Relaxed structures from a DFT study of Ga on Pb's site in PbSe (Fm-3m)

They can include metastable forms and reference structures, such as a clean host or a free molecule. Learned potentials proposed many of the starting structures, and made any amorphous part.

A periodic cell (GaPb63Se64, charge -1), relaxed in r2SCAN+rVV10:
128
Lattice="-12.2813 0 12.2813 0 12.2813 12.2813 -12.2813 12.2813 0" pbc="T T T"
Pb -6.088 3.079 3.115
Se -3.023 3.083 3.115
Pb -9.163 6.153 3.114
Se -6.094 6.152 3.118
Pb -12.229 9.247 3.092
Se -9.166 9.224 3.111
Pb -15.271 12.293 3.091
Se -12.24 12.293 3.08
Pb -12.225 12.293 6.138
Pb -9.162 3.078 6.19
Se -6.092 3.084 6.184
Pb -12.227 6.151 6.19
Se -9.159 6.152 6.183
Pb -6.088 6.153 6.189
Se -3.021 6.153 6.185
Pb -15.292 9.228 6.187
Se -12.232 9.219 6.175
Pb -9.162 9.227 6.188
Se -6.093 9.222 6.184
Pb -18.368 12.294 6.191
Se -15.31 12.293 6.171
Se -9.162 12.293 6.173
Pb -15.293 15.358 6.189
Se -12.232 15.366 6.176
Se -12.232 6.147 9.25
Se -15.308 9.215 9.25
Se -18.388 12.293 9.248
Se -12.239 12.293 9.239
Se -6.094 12.293 9.246
Se -12.232 18.437 9.25
Pb -12.227 3.053 9.288
Se -9.162 3.083 9.254
Pb -15.291 6.146 9.267
Pb -9.164 6.151 9.263
Se -6.093 6.153 9.256
Pb -18.37 9.228 9.266
Pb -12.229 9.227 9.265
Se -9.159 9.22 9.252
Pb -6.082 9.23 9.266
Se -3.024 9.218 9.252
Pb -21.468 12.293 9.288
Pb -15.289 12.292 9.269
Pb -9.16 12.293 9.268
Pb -18.37 15.358 9.265
Se -15.308 15.369 9.251
Pb -12.228 15.358 9.267
Se -9.16 15.365 9.253
Pb -15.291 18.439 9.268
Pb -15.27 3.054 12.332
Se -12.239 3.072 12.32
Se -15.309 6.147 12.327
Pb -12.229 6.097 12.33
Se -9.162 6.149 12.325
Pb -18.369 6.152 12.332
Pb -21.467 9.248 12.329
Se -18.384 9.219 12.327
Pb -15.293 9.228 12.33
Se -12.235 9.22 12.324
Pb -9.162 9.232 12.328
Se -6.09 9.217 12.327
Se -21.475 12.293 12.319
Pb -18.42 12.293 12.333
Se -15.318 12.293 12.319
Pb -12.231 12.293 12.326
Se -9.174 12.293 12.321
Pb -6.034 12.293 12.328
Se -3.033 12.293 12.316
Pb -21.465 15.341 12.329
Se -18.384 15.367 12.326
Pb -15.292 15.358 12.33
Se -12.235 15.363 12.324
Pb -9.162 15.356 12.328
Se -6.09 15.368 12.326
Pb -18.368 18.435 12.332
Se -15.309 18.437 12.327
Se -9.161 18.436 12.325
Pb -12.229 18.491 12.33
Pb -15.269 21.533 12.332
Se -12.239 21.51 12.32
Ga -24.474 12.307 12.373
Se -12.233 6.149 15.397
Pb -15.295 6.151 15.395
Pb -18.37 9.227 15.396
Se -15.306 9.22 15.399
Pb -12.23 9.231 15.396
Se -9.164 9.223 15.395
Pb -21.461 12.294 15.378
Se -18.385 12.293 15.397
Pb -15.29 12.293 15.398
Se -12.237 12.293 15.383
Pb -9.164 12.293 15.394
Se -6.093 12.293 15.396
Pb -24.51 15.342 15.376
Se -21.448 15.361 15.392
Pb -18.369 15.36 15.396
Se -15.306 15.365 15.399
Pb -12.23 15.355 15.396
Se -9.164 15.362 15.394
Pb -21.444 18.435 15.395
Se -18.375 18.434 15.399
Pb -15.295 18.436 15.395
Se -12.233 18.436 15.397
Pb -18.368 21.508 15.396
Se -15.304 21.502 15.397
Pb -15.292 9.23 18.476
Se -12.232 9.217 18.468
Pb -18.366 12.293 18.473
Se -15.313 12.293 18.465
Pb -12.23 12.293 18.525
Se -9.163 12.293 18.465
Pb -21.443 15.36 18.47
Se -18.374 15.365 18.466
Pb -15.293 15.357 18.476
Se -12.232 15.368 18.468
Pb -24.508 18.435 18.472
Se -21.441 18.434 18.465
Pb -18.369 18.434 18.47
Se -15.303 18.433 18.466
Pb -21.444 21.509 18.471
Se -18.374 21.503 18.466
Se -12.242 12.293 21.524
Pb -18.364 15.357 21.546
Se -15.306 15.366 21.534
Pb -21.445 18.436 21.544
Se -18.374 18.433 21.537
Se -21.443 21.502 21.535
Pb -15.267 12.292 21.572
Pb -24.507 21.533 21.57

A periodic cell (GaPb26Se27, charge +1), relaxed in r2SCAN+rVV10 with forces of up to 0.17 eV/Å left:
54
Lattice="9.2109 0 -9.2109 0 9.2109 -9.2109 9.2109 9.2109 0" pbc="T T T"
Pb 12.417 12.416 -18.394
Ga 9.852 9.841 -17.779
Se 9.197 9.224 -15.617
Se 12.221 12.256 -15.409
Se 15.309 15.336 -15.413
Pb 15.38 12.296 -15.304
Pb 12.344 15.347 -15.291
Pb 9.241 12.421 -15.216
Se 9.151 6.119 -12.355
Se 6.067 9.197 -12.353
Se 12.203 9.199 -12.288
Se 9.151 12.257 -12.3
Pb 12.332 12.296 -12.254
Se 15.299 12.253 -12.332
Se 12.217 15.336 -12.323
Pb 6.189 6.146 -12.236
Pb 12.325 6.16 -12.23
Pb 9.217 9.206 -12.202
Pb 15.453 9.22 -12.184
Pb 6.177 12.296 -12.247
Pb 9.259 15.398 -12.181
Se 9.166 2.757 -9.253
Se 6.065 6.117 -9.269
Se 9.114 9.099 -9.307
Se 6.12 12.255 -9.268
Se 12.236 12.28 -9.255
Se 9.167 15.337 -9.252
Pb 6.118 3.05 -9.159
Pb 3.09 6.101 -9.154
Pb 9.241 6.196 -9.181
Se 12.199 6.159 -9.25
Se 2.798 9.221 -9.221
Pb 6.215 9.206 -9.207
Pb 12.403 9.222 -9.169
Se 15.318 9.203 -9.236
Pb 9.249 12.412 -9.174
Pb 6.242 15.397 -9.167
Se 6.102 3.05 -6.194
Se 3.026 6.114 -6.182
Se 9.169 6.162 -6.22
Se 6.134 9.199 -6.214
Se 12.246 9.197 -6.172
Se 9.165 12.282 -6.184
Pb 6.122 0.01 -6.126
Pb 3.139 3.089 -6.076
Pb 0.061 6.1 -6.125
Pb 6.194 6.16 -6.099
Pb 3.233 9.198 -5.981
Pb 9.256 9.224 -6.023
Pb 3.088 0.009 -3.087
Pb 0.054 3.052 -3.096
Se 3.014 3.05 -3.108
Se 6.08 6.128 -3.128
Se 9.183 9.206 -3.104

A periodic cell (GaPb63Se64, charge +1), relaxed in r2SCAN+rVV10:
128
Lattice="-12.2813 0 12.2813 0 12.2813 12.2813 -12.2813 12.2813 0" pbc="T T T"
Se -12.25 12.299 2.839
Pb -6.105 3.096 3.12
Se -3.038 3.084 3.108
Pb -9.157 6.145 3.121
Se -6.102 6.153 3.109
Se -9.174 9.219 3.103
Pb -9.062 12.28 3.216
Se -15.315 12.297 6.149
Pb -9.157 3.096 6.171
Se -6.1 3.084 6.176
Pb -12.235 6.163 6.184
Se -9.168 6.153 6.176
Pb -6.089 6.164 6.188
Se -3.025 6.155 6.177
Pb -15.307 9.226 6.174
Se -12.239 9.231 6.154
Pb -9.163 9.213 6.19
Se -6.099 9.227 6.178
Pb -18.371 12.29 6.188
Se -9.178 12.296 6.181
Pb -15.317 15.37 6.191
Se -12.24 15.369 6.193
Pb -12.242 12.306 6.274
Se -9.169 3.084 9.238
Se -12.238 6.131 9.245
Pb -9.166 6.166 9.238
Se -15.319 9.221 9.239
Pb -12.244 9.197 9.211
Se -9.174 9.226 9.245
Se -3.033 9.224 9.244
Se -18.41 12.297 9.243
Pb -15.337 12.293 9.221
Se -12.246 12.288 9.155
Se -6.101 12.296 9.243
Pb -18.367 15.37 9.241
Se -15.311 15.366 9.247
Se -12.24 18.441 9.237
Pb -15.304 6.147 9.254
Se -6.101 6.155 9.252
Pb -18.384 9.225 9.251
Pb -6.088 9.227 9.251
Pb -9.135 12.295 9.271
Pb -12.239 15.407 9.265
Se -9.173 15.363 9.251
Pb -15.307 18.448 9.252
Se -12.243 2.835 12.316
Se -15.314 6.131 12.32
Pb -18.374 6.163 12.323
Se -9.178 6.169 12.32
Pb -12.238 6.264 12.32
Se -18.404 9.23 12.319
Pb -15.347 9.198 12.314
Se -12.257 9.166 12.301
Se -6.104 9.227 12.319
Pb -9.142 9.253 12.315
Se -21.719 12.298 12.31
Pb -18.286 12.306 12.317
Se -15.404 12.288 12.313
Pb -12.221 12.332 12.338
Se -9.248 12.295 12.303
Pb -6.025 12.291 12.318
Se -3.056 12.297 12.31
Se -12.245 15.322 12.314
Pb -3.097 15.312 12.329
Se -18.366 15.367 12.318
Pb -15.294 15.408 12.319
Pb -9.172 15.367 12.318
Se -6.11 15.363 12.32
Pb -21.339 15.476 12.306
Se -15.323 18.441 12.319
Se -9.178 18.434 12.32
Pb -18.35 18.475 12.323
Pb -12.249 18.524 12.309
Pb -9.223 21.448 12.328
Se -12.246 21.507 12.312
Pb -15.268 21.556 12.321
Ga -23.9 12.924 12.94
Se -12.256 12.295 15.312
Pb -3.088 12.303 15.334
Pb -12.23 21.448 15.334
Pb -15.321 6.166 15.392
Se -12.239 6.169 15.382
Pb -18.368 9.213 15.395
Se -15.314 9.226 15.384
Se -9.178 9.231 15.38
Pb -12.242 9.253 15.415
Se -18.379 12.295 15.381
Pb -15.288 12.295 15.424
Pb -9.168 12.293 15.39
Se -6.118 12.297 15.375
Se -21.461 15.361 15.379
Pb -18.368 15.381 15.405
Se -15.308 15.364 15.385
Pb -12.241 15.366 15.385
Se -9.182 15.356 15.377
Pb -21.432 18.446 15.408
Se -18.381 18.436 15.391
Pb -15.311 18.441 15.393
Se -12.239 18.434 15.382
Pb -18.375 21.5 15.396
Se -15.31 21.509 15.381
Pb -24.534 15.477 15.501
Se -9.183 12.297 18.441
Se -12.238 15.364 18.448
Pb -15.307 9.228 18.471
Se -12.239 9.227 18.454
Pb -18.345 12.291 18.495
Se -15.315 12.297 18.457
Pb -12.24 12.291 18.532
Pb -21.435 15.381 18.472
Se -18.379 15.365 18.46
Pb -15.308 15.368 18.466
Se -21.448 18.436 18.459
Pb -18.371 18.444 18.469
Se -15.306 18.434 18.457
Pb -24.516 18.475 18.49
Pb -21.443 21.5 18.465
Se -18.382 21.507 18.457
Se -12.249 12.297 21.502
Pb -9.225 12.303 21.47
Pb -12.229 15.311 21.461
Pb -18.373 15.368 21.531
Se -15.309 15.363 21.53
Pb -21.446 18.44 21.528
Se -18.383 18.434 21.534
Se -21.458 21.509 21.53
Pb -15.263 12.297 21.576
Pb -24.517 21.556 21.572

A periodic cell (GaPb26Se27, charge +1), relaxed in r2SCAN+rVV10 with forces of up to 0.10 eV/Å left:
54
Lattice="9.2109 0 -9.2109 0 9.2109 -9.2109 9.2109 9.2109 0" pbc="T T T"
Se 9.233 9.201 -15.726
Se 15.375 15.353 -15.382
Pb 15.383 18.415 -15.384
Pb 9.236 12.297 -15.35
Se 12.291 12.267 -15.346
Pb 12.296 15.338 -15.343
Pb 9.197 3.076 -12.255
Se 9.185 6.149 -12.278
Pb 12.257 6.138 -12.27
Se 6.137 9.201 -12.281
Pb 9.18 9.206 -12.294
Se 9.185 12.239 -12.271
Pb 12.273 12.286 -12.265
Se 15.334 12.257 -12.299
Pb 15.324 15.332 -12.307
Se 12.25 15.357 -12.262
Se 12.224 9.205 -12.242
Pb 9.191 15.344 -12.247
Pb 6.142 9.209 -9.251
Ga 9.213 0.187 -9.194
Se 9.204 2.731 -9.213
Pb 6.158 3.079 -9.226
Pb 12.269 3.083 -9.188
Se 6.147 6.147 -9.235
Pb 9.202 6.201 -9.218
Se 12.263 6.154 -9.198
Se 2.661 9.197 -9.194
Se 9.209 9.181 -9.212
Pb 12.31 9.215 -9.178
Se 15.731 9.187 -9.238
Se 6.153 12.233 -9.236
Se 12.255 12.241 -9.195
Pb 9.218 12.511 -9.199
Pb 6.166 15.34 -9.23
Pb 12.233 15.348 -9.202
Se 9.201 15.542 -9.217
Se 6.165 3.047 -6.174
Pb 6.157 6.133 -6.161
Se 9.226 6.155 -6.157
Se 6.191 9.202 -6.189
Se 12.281 9.21 -6.154
Se 9.23 12.248 -6.163
Pb 6.165 12.284 -6.15
Pb 9.223 15.351 -6.175
Pb 3.104 3.094 -6.11
Se 3.078 6.151 -6.137
Pb 3.099 9.212 -6.119
Pb 9.25 9.213 -6.093
Pb 6.122 3.081 -3.089
Se 6.126 6.143 -3.086
Pb 6.124 9.204 -3.094
Se 3.036 3.048 -3.048
Pb 12.25 9.207 -3.044
Se 9.181 9.195 -2.724

A periodic cell (GaPb26Se27, atomic moments summing to 0.7 μB), relaxed in r2SCAN+rVV10 with forces of up to 0.10 eV/Å left:
54
Lattice="9.2109 0 -9.2109 0 9.2109 -9.2109 9.2109 9.2109 0" pbc="T T T"
Se 9.239 9.234 -15.501
Se 12.3 12.306 -15.354
Se 15.375 15.381 -15.366
Pb 12.306 9.226 -15.339
Pb 9.216 3.06 -12.259
Se 9.217 6.17 -12.287
Pb 12.275 6.154 -12.294
Se 6.144 9.231 -12.299
Pb 9.197 9.217 -12.32
Se 12.268 9.234 -12.272
Se 9.215 12.298 -12.284
Pb 12.281 12.289 -12.282
Se 15.359 12.3 -12.296
Se 12.287 15.379 -12.28
Pb 15.346 15.357 -12.311
Pb 6.188 3.056 -9.229
Se 9.224 3.077 -9.216
Pb 12.262 3.071 -9.215
Pb 9.211 6.037 -9.23
Se 6.155 6.168 -9.226
Se 12.294 6.173 -9.21
Se 2.911 9.234 -9.207
Pb 6.135 9.213 -9.234
Pb 12.36 9.219 -9.195
Se 15.473 9.23 -9.235
Se 9.201 9.301 -9.213
Se 6.153 12.298 -9.227
Pb 9.218 12.278 -9.22
Se 12.293 12.3 -9.21
Pb 12.282 15.348 -9.223
Se 9.227 15.583 -9.218
Ga 9.309 18.237 -9.228
Pb 6.196 0.017 -6.184
Se 6.164 3.096 -6.16
Pb 9.233 3.062 -6.184
Pb 6.163 6.16 -6.169
Pb 12.297 6.153 -6.155
Se 6.175 9.232 -6.172
Pb 6.167 12.291 -6.164
Pb 9.225 15.359 -6.168
Pb 3.093 3.086 -6.146
Se 3.095 6.168 -6.138
Se 9.234 6.172 -6.145
Pb 9.25 9.22 -6.107
Se 12.3 9.234 -6.147
Se 9.231 12.303 -6.145
Pb 3.061 0.011 -3.053
Se 3.073 3.092 -3.07
Pb 6.15 3.082 -3.087
Pb 9.207 6.139 -3.088
Se 6.15 6.166 -3.085
Pb 6.146 9.221 -3.076
Se 9.209 9.231 -2.927
Pb 6.148 6.148 -0.028

A periodic cell (GaPb26Se27, charge +1), relaxed in HSE06:
54
Lattice="9.2109 0 -9.2109 0 9.2109 -9.2109 9.2109 9.2109 0" pbc="T T T"
Pb 12.323 12.289 -18.37
Se 9.23 9.205 -15.504
Se 12.238 12.277 -15.4
Se 15.32 15.344 -15.434
Pb 6.159 9.215 -15.336
Pb 9.273 12.291 -15.319
Pb 12.356 15.354 -15.287
Se 6.062 9.196 -12.363
Se 9.146 12.258 -12.353
Se 15.286 12.251 -12.351
Se 9.145 6.127 -12.337
Pb 3.096 9.215 -12.273
Pb 9.243 9.225 -12.284
Se 12.219 9.201 -12.305
Se 12.204 15.345 -12.318
Pb 6.186 6.145 -12.245
Pb 6.188 12.284 -12.244
Pb 12.332 12.285 -12.242
Se 9.121 2.28 -9.305
Se 6.089 6.128 -9.281
Se 12.18 6.145 -9.253
Se 9.089 9.255 -9.337
Se 6.074 12.255 -9.28
Se 12.186 12.263 -9.251
Se 9.123 16.125 -9.302
Pb 3.13 6.146 -9.161
Pb 15.383 6.244 -9.168
Pb 9.252 6.326 -9.178
Se 2.923 9.204 -9.196
Pb 6.145 9.223 -9.187
Pb 12.351 9.217 -9.159
Se 15.183 9.204 -9.243
Pb 9.261 12.197 -9.169
Pb 15.389 12.19 -9.168
Ga 0.508 9.204 -8.71
Se 6.107 3.054 -6.222
Se 3.026 6.132 -6.189
Se 9.174 6.146 -6.249
Se 6.123 9.2 -6.207
Se 12.267 9.204 -6.159
Se 9.175 12.265 -6.243
Pb 3.145 3.084 -6.076
Pb 0.061 6.146 -6.09
Pb 6.191 6.148 -6.099
Pb 9.271 9.219 -6.078
Pb 6.189 12.284 -6.1
Pb 3.211 9.218 -6.011
Se 9.184 9.204 -3.247
Se 2.994 3.054 -3.109
Se 6.076 6.136 -3.139
Pb 3.122 6.149 -3.029
Pb 9.265 6.248 -3.049
Pb 6.23 9.216 -2.996
Pb 9.265 12.189 -3.042

A periodic cell (GaPb26Se27, net moment 1 μB), relaxed in HSE06:
54
Lattice="9.2109 0 -9.2109 0 9.2109 -9.2109 9.2109 9.2109 0" pbc="T T T"
Pb 12.331 12.315 -18.36
Pb 15.439 15.42 -18.378
Ga 9.519 9.238 -18.11
Se 9.187 9.204 -15.554
Se 12.231 12.284 -15.406
Se 15.303 15.345 -15.426
Pb 6.209 9.227 -15.34
Pb 12.375 9.228 -15.261
Pb 9.28 12.317 -15.313
Pb 12.348 15.374 -15.29
Se 6.055 9.202 -12.368
Se 9.148 12.267 -12.35
Se 9.147 6.13 -12.348
Se 12.216 9.203 -12.334
Se 15.287 12.264 -12.35
Se 12.21 15.341 -12.33
Pb 6.197 6.157 -12.235
Pb 12.337 6.164 -12.227
Pb 3.088 9.224 -12.22
Pb 9.258 9.225 -12.238
Pb 6.201 12.288 -12.231
Pb 12.336 12.287 -12.219
Pb 9.263 15.423 -12.206
Se 9.161 2.652 -9.267
Se 6.075 6.133 -9.278
Se 12.197 6.143 -9.265
Se 9.116 9.196 -9.312
Se 15.269 9.203 -9.26
Se 6.074 12.265 -9.277
Se 12.2 12.278 -9.263
Se 9.157 15.664 -9.268
Pb 6.243 3.03 -9.166
Pb 9.258 6.2 -9.174
Se 2.864 9.201 -9.231
Pb 6.199 9.227 -9.178
Pb 12.372 9.236 -9.151
Pb 9.267 12.419 -9.164
Pb 3.132 6.152 -9.149
Se 6.092 3.063 -6.215
Se 3.016 6.135 -6.198
Se 9.159 6.147 -6.233
Se 6.091 9.205 -6.208
Se 12.241 9.208 -6.187
Se 9.161 12.284 -6.228
Pb 3.137 3.087 -6.082
Pb 0.068 6.151 -6.086
Pb 6.204 6.16 -6.093
Pb 9.282 9.235 -6.068
Pb 6.21 12.292 -6.095
Se 9.167 9.205 -3.17
Se 2.999 3.062 -3.119
Se 6.075 6.135 -3.138
Pb 0.052 3.026 -2.979
Pb 6.241 9.223 -2.981

A periodic cell (GaPb26Se27, charge -1), relaxed in HSE06:
54
Lattice="9.2109 0 -9.2109 0 9.2109 -9.2109 9.2109 9.2109 0" pbc="T T T"
Ga 9.221 9.224 -18.412
Pb 15.386 15.38 -18.414
Se 9.204 9.209 -15.354
Se 12.277 12.286 -15.365
Se 15.342 15.343 -15.35
Se 9.219 6.126 -12.297
Pb 12.292 6.149 -12.276
Pb 6.165 6.156 -12.264
Se 6.142 9.21 -12.292
Pb 9.224 9.214 -12.297
Se 12.302 9.21 -12.308
Pb 6.159 12.268 -12.27
Se 9.22 12.293 -12.298
Pb 12.282 12.276 -12.284
Se 15.357 12.288 -12.284
Se 12.292 15.345 -12.299
Pb 9.225 15.379 -12.252
Pb 6.167 3.047 -9.212
Se 9.211 3.062 -9.219
Se 6.132 6.126 -9.212
Pb 9.217 6.126 -9.208
Se 12.287 6.125 -9.228
Pb 3.05 6.169 -9.213
Se 3.077 9.209 -9.229
Pb 6.13 9.214 -9.206
Se 9.207 9.203 -9.224
Pb 12.297 9.214 -9.217
Se 15.34 9.211 -9.21
Se 6.133 12.296 -9.21
Pb 9.21 12.297 -9.217
Se 12.29 12.293 -9.228
Se 9.212 15.346 -9.219
Pb 6.166 0.001 -6.163
Pb 9.206 3.048 -6.17
Se 3.066 6.13 -6.155
Pb 0.002 6.168 -6.164
Pb 12.273 6.156 -6.153
Pb 3.047 9.215 -6.171
Pb 12.266 12.269 -6.161
Se 6.132 3.078 -6.139
Se 9.204 6.125 -6.142
Pb 6.151 6.15 -6.142
Se 6.122 9.21 -6.132
Pb 9.208 9.214 -6.129
Se 12.281 9.208 -6.146
Pb 6.143 12.273 -6.146
Se 9.204 12.293 -6.141
Se 3.084 3.074 -3.088
Se 6.147 6.134 -3.074
Se 9.22 9.21 -3.09
Pb 3.052 0.002 -3.049
Pb 0.008 3.049 -3.047
Pb 6.176 9.214 -3.042
Pb 3.043 3.048 -0.008

A periodic cell (GaPb26Se27, charge +1), relaxed in DD-RSH-CAM:
54
Lattice="9.2109 0 -9.2109 0 9.2109 -9.2109 9.2109 9.2109 0" pbc="T T T"
Pb 12.316 12.291 -18.373
Se 9.231 9.205 -15.498
Se 12.24 12.277 -15.398
Se 15.324 15.344 -15.432
Pb 6.16 9.214 -15.34
Pb 9.27 12.294 -15.326
Pb 12.354 15.354 -15.289
Se 6.065 9.197 -12.361
Se 9.149 12.257 -12.351
Se 9.148 6.128 -12.335
Pb 3.091 9.214 -12.27
Pb 9.241 9.223 -12.285
Se 12.222 9.201 -12.301
Se 15.288 12.251 -12.349
Se 12.206 15.344 -12.314
Pb 6.182 6.143 -12.249
Pb 6.185 12.284 -12.247
Pb 12.329 12.285 -12.244
Se 9.123 2.3 -9.302
Se 6.091 6.129 -9.279
Se 9.096 9.255 -9.33
Se 6.076 12.254 -9.278
Se 9.125 16.105 -9.3
Pb 3.123 6.144 -9.164
Se 12.181 6.147 -9.249
Pb 15.382 6.236 -9.172
Pb 9.248 6.315 -9.182
Se 2.929 9.204 -9.196
Pb 6.144 9.222 -9.189
Pb 12.349 9.217 -9.159
Se 15.196 9.203 -9.242
Pb 9.256 12.214 -9.175
Pb 15.388 12.196 -9.172
Se 12.187 12.262 -9.248
Ga 0.499 9.204 -8.719
Se 6.111 3.054 -6.22
Se 3.028 6.133 -6.187
Se 9.177 6.148 -6.248
Se 6.127 9.2 -6.204
Se 12.269 9.204 -6.158
Se 9.178 12.263 -6.242
Pb 3.143 3.083 -6.078
Pb 0.057 6.143 -6.097
Pb 6.189 6.148 -6.102
Pb 9.271 9.218 -6.08
Pb 6.187 12.284 -6.103
Pb 3.21 9.218 -6.012
Se 9.186 9.204 -3.234
Se 2.996 3.055 -3.105
Se 6.079 6.137 -3.136
Pb 9.261 6.239 -3.05
Pb 3.119 6.148 -3.031
Pb 6.229 9.215 -2.997
Pb 9.26 12.195 -3.044

A periodic cell (GaPb26Se27, net moment 1 μB), relaxed in DD-RSH-CAM:
54
Lattice="9.2109 0 -9.2109 0 9.2109 -9.2109 9.2109 9.2109 0" pbc="T T T"
Pb 12.33 12.317 -18.363
Pb 15.435 15.413 -18.38
Ga 9.511 9.234 -18.117
Se 9.188 9.205 -15.556
Se 12.233 12.284 -15.404
Se 15.305 15.345 -15.425
Pb 6.208 9.226 -15.338
Pb 12.376 9.228 -15.261
Pb 9.277 12.319 -15.315
Pb 12.345 15.373 -15.292
Se 6.058 9.202 -12.366
Se 9.15 6.133 -12.346
Se 12.219 9.203 -12.33
Se 9.15 12.265 -12.349
Se 15.29 12.265 -12.348
Se 12.212 15.341 -12.328
Pb 9.26 3.033 -12.192
Pb 6.195 6.156 -12.237
Pb 12.335 6.163 -12.229
Pb 3.09 9.224 -12.22
Pb 9.256 9.225 -12.245
Pb 6.199 12.288 -12.233
Pb 12.334 12.286 -12.221
Pb 9.26 15.416 -12.209
Se 9.163 2.643 -9.265
Se 6.077 6.135 -9.276
Se 12.201 6.146 -9.263
Se 9.119 9.199 -9.309
Se 15.282 9.203 -9.259
Se 6.076 12.263 -9.275
Se 12.203 12.277 -9.26
Se 9.157 15.679 -9.267
Pb 6.241 3.037 -9.169
Pb 3.131 6.15 -9.152
Pb 9.255 6.187 -9.176
Se 2.862 9.201 -9.23
Pb 6.191 9.227 -9.179
Pb 12.368 9.236 -9.152
Pb 9.264 12.423 -9.167
Se 6.095 3.064 -6.213
Se 3.018 6.135 -6.196
Se 9.162 6.15 -6.229
Se 6.096 9.205 -6.206
Se 12.243 9.209 -6.184
Se 9.164 12.282 -6.225
Pb 3.135 3.087 -6.084
Pb 0.066 6.15 -6.087
Pb 6.202 6.159 -6.095
Pb 9.281 9.235 -6.072
Pb 6.208 12.292 -6.097
Se 9.168 9.205 -3.158
Se 3.001 3.063 -3.117
Se 6.077 6.135 -3.135
Pb 6.234 9.223 -2.987

A periodic cell (GaPb26Se27, charge -1), relaxed in DD-RSH-CAM:
54
Lattice="9.2109 0 -9.2109 0 9.2109 -9.2109 9.2109 9.2109 0" pbc="T T T"
Ga 9.221 9.224 -18.412
Pb 15.386 15.38 -18.414
Se 9.204 9.209 -15.354
Se 12.277 12.286 -15.365
Se 15.342 15.343 -15.35
Se 9.219 6.126 -12.297
Pb 12.292 6.149 -12.276
Pb 6.165 6.156 -12.264
Se 6.142 9.21 -12.292
Pb 9.224 9.214 -12.297
Se 12.302 9.21 -12.308
Pb 6.159 12.268 -12.27
Se 9.22 12.293 -12.298
Pb 12.282 12.276 -12.284
Se 15.357 12.288 -12.284
Se 12.292 15.345 -12.299
Pb 9.225 15.379 -12.252
Pb 6.167 3.047 -9.212
Se 9.211 3.062 -9.219
Se 6.132 6.126 -9.212
Pb 9.217 6.126 -9.208
Se 12.287 6.125 -9.228
Pb 3.05 6.169 -9.213
Se 3.077 9.209 -9.229
Pb 6.13 9.214 -9.206
Se 9.207 9.203 -9.224
Pb 12.297 9.214 -9.217
Se 15.34 9.211 -9.21
Se 6.133 12.296 -9.21
Pb 9.21 12.297 -9.217
Se 12.29 12.293 -9.228
Se 9.212 15.346 -9.219
Pb 6.166 0.001 -6.163
Pb 9.206 3.048 -6.17
Se 3.066 6.13 -6.155
Pb 0.002 6.168 -6.164
Pb 12.273 6.156 -6.153
Pb 3.047 9.215 -6.171
Pb 12.266 12.269 -6.161
Se 6.132 3.078 -6.139
Se 9.204 6.125 -6.142
Pb 6.151 6.15 -6.142
Se 6.122 9.21 -6.132
Pb 9.208 9.214 -6.129
Se 12.281 9.208 -6.146
Pb 6.143 12.273 -6.146
Se 9.204 12.293 -6.141
Se 3.084 3.074 -3.088
Se 6.147 6.134 -3.074
Se 9.22 9.21 -3.09
Pb 3.052 0.002 -3.049
Pb 0.008 3.049 -3.047
Pb 6.176 9.214 -3.042
Pb 3.043 3.048 -0.008
